Calculated properties

Compound, Space group, Case, lab value, Method, Remark, Result
MnCr6Ga6, No. 71, -, -, PET-OMat-S (machine-learned potential), -, volume 14.2 Å³ per atom
Al2TaC2, Immm, -, -, GGA-PBEsol, -, energy of formation 0.08 eV per atom
CH4N2S, P21/c, -, volume = 11.88 Å³/atom (diffraction), rVV10, -, volume 11.6 Å³ per atom
V, No. 229, -2% biaxial strain in the (111) plane, -, HSE, -, "density of states within about 0.2 eV of the Fermi level 1.333 states/eV per atom; mean Fermi velocity 4.919 10⁵ m/s; energy relative to the unstrained cell -1.098 meV/atom; mean in-plane stress, positive in tension 1.241 GPa"
NaBeAs, P63/mmc, +1% biaxial strain in the (10-10) plane, -, DFT-LDA, -, "energy relative to the unstrained cell 1.287 meV/atom; mean in-plane stress, positive in tension 1.142 GPa"
GdCu2, No. 74, +1.5% biaxial strain in the (001) plane, -, HSE, -, calculated band gap 0.00 eV
CaLaAuSSe2, No. 63, at 6 GPa, -, GGA-PBEsol, doubtful, mean electron mass 0.48 electron masses
V7Cr, No. 139, -, -, HSE, -, volume 12.8 Å³ per atom
Fe7Pb, I4/mmm, -, -, GGA-PBEsol, -, lattice constant a 4.032 Å; lattice constant c 12.25 Å; density 9.975 g/cm³; mean distance to the nearest neighbour 2.480 Å
Hf2CSb, No. 194, -, -, optPBE-vdW, -, lowest optical phonon at the zone centre (negative if imaginary) 56.03 cm⁻¹
Al2NbVO8, Pmma, +2.4% biaxial strain in the (001) plane, -, HSE, -, "calculated smallest direct gap 4.589 eV; energy relative to the unstrained cell 4.240 meV/atom; mean in-plane stress, positive in tension 2.438 GPa"
Si4CSn3, No. 25, -, -, r²SCAN, -, density of states within about 0.2 eV of the Fermi level 0.121 states/eV per atom
ordered Sn0.2Ge0.8Te, No. 12, -, -, SevenNet-l3i5 (machine-learned potential), without LO-TO splitting, top optical phonon 140 cm⁻¹
Y2O3, No. 60, -, -, TPSS, doubtful: it includes the strain energy of another functional's geometry, energy relative to the Ia-3 structure 62.10 meV/atom
AuCl3, No. 14, at 8 GPa, AuCl3 (P21/c) at ambient pressure: volume = 26.81 Å³/atom (diffraction), rev-vdW-DF2, -, volume 20.1 Å³ per atom
ordered MgS0.5Te0.5, No. 160, -, -, SevenNet-l3i5 (machine-learned potential), -, volume 28.4 Å³ per atom